| compound | symmetry | system | measured | method | result |
|---|---|---|---|---|---|
| Co4HfZrSi4 | C2/m, no. 12 | uniaxially strained by +1.5% along [001] | - | DFT (PBE) | lattice constant a 10.35 Å; lattice constant b 3.724 Å; lattice constant c 7.593 Å; density 7.537 g/cm³; mean distance to the nearest neighbour 2.376 Å; shortest distance from Si to its first shell of neighbours 2.239 Å |
| Ba2CaWO6 | I4/m, no. 87 | - | a = 5.93, c = 8.397 Å (diffraction) | DFT-LDA | lattice constant a 5.829 Å; lattice constant c 8.359 Å; density 6.951 g/cm³; mean distance to the nearest neighbour 2.115 Å |
| Co2NiSi6 | Immm, no. 71 | at 5 GPa | - | DFT (PBE) | lattice constant a 3.765 Å; lattice constant b 5.326 Å; lattice constant c 11.28 Å; density 5.065 g/cm³; mean distance to the nearest neighbour 2.296 Å; shortest distance from Ni to its first shell of neighbours 2.315 Å |
| InGaMgO4 | R3m | -0.5% uniaxial strain along [0001] | - | DFT (PBEsol) | lattice constant a 3.350 Å; lattice constant c 25.18 Å; density 5.553 g/cm³; mean distance to the nearest neighbour 1.985 Å; shortest distance from Ga to its first shell of neighbours 1.922 Å; longest distance from Ga to its first shell of neighbours 1.953 Å |